Cs3OCl (Pnma): calculated and measured properties

Volume
- calculated, DFT-r2SCAN: 34.73 Å³/atom
- calculated, DFT-PBE: 36.75 Å³/atom
- calculated, MACE-MPA-0 (machine-learned potential): 36.75 Å³/atom
- calculated, r2SCAN+rVV10: 33.25 Å³/atom
- measured: 34.30 Å³/atom (diffraction)